DFT results

1. C$_{10}$H$_6$N$_4$O$_4$ (Fmmm), at 1.5 GPa: DFT-LDA V/N 8.4 Å³ per atom [measured: C10H6N4O4 (Fmmm) at ambient pressure: volume 9.86 Å³/atom (293 K, diffraction)]